DFT results

1. orthorhombic CaSnSr in Pnma, No. 62: HSE06 computed bandgap energy 0.68 eV
2. CaTcO3 in Pnma: r2SCAN E_f -2.44 eV/atom
3. chalcopyrite GaLiTe2 in I-42d, No. 122: HSE06 computed smallest direct gap 2.64 eV, computed band gap including spin-orbit coupling 2.24 eV; vs observed: band gap 2.31 eV (chalcopyrite)
4. rhombohedral B2CrO6Y in R-3, No. 148: r2SCAN V/N 10.2 Å3/atom
5. triclinic Ca2O7V2 in P-1, No. 2: r2SCAN bulk modulus B 76 GPa
6. orthorhombic F3MgNa in Pnma, No. 62: r2SCAN+U, scaled to measurement r²SCAN+U emission energy E_em of Mn²⁺ 2.01 eV
7. MgCdSi2P4 in I-4, interstitial H: the study of a defect (r2SCAN, against HSE06's band edges) mid-gap defect formation energy in the most favourable chemical-potential limit 1.36 eV
8. HfIr2 in I41/amd: r2SCAN rigidity modulus 126 GPa, Young modulus 325 GPa
9. tetragonal GaHgInS4 in I-4, No. 82, (100) surface: r2SCAN surface energy 0.45 J/m^2
10. orthorhombic MgO3V in Cmcm, No. 63: HSE06 V/N 13.8 Å3/atom; vs observed: MgO3V (Cmmm): volume 13.88 Å³/atom (diffraction)
11. breithauptite (NiSb): r2SCAN E_f -0.26 eV/atom; vs observed: formation enthalpy -20 kcal/mol (298 K)
12. La4RuSi5O18 in P1: r2SCAN ρ 4.54 g/cc, signed distance to the hull of all other phases (positive above) 130 meV/atom, E_coh per atom 6.51 eV/atom
13. Y2Ru2O7 in Fd-3m: r2SCAN noncollinear stabilization energy relative to the most stable collinear configuration 0.6 meV per magnetic atom, energy lowering due to spin noncollinearity with the structure frozen 4.0 meV per magnetic atom, energy lowering from the most stable planar or collinear to a non-coplanar spin structure 0.6 meV per magnetic atom, E(trial's own order) − E(lowest order found, collinear or not) 1.1 meV per magnetic atom, angle between the closest noncollinear magnetic moments 109 °, net magnetic moment per magnetic atom with unconstrained spin directions 0.00 μ_B
14. triclinic B24O48Sc7Zr in P1, No. 1: r2SCAN V/N 11.3 Å3/atom
15. tetragonal Mg2SSe in P-4m2, No. 115, (113) surface: r2SCAN surface energy 0.77 J/m^2
16. ZnPbBiSb in R3m: r2SCAN+rVV10 bulk modulus B 41 GPa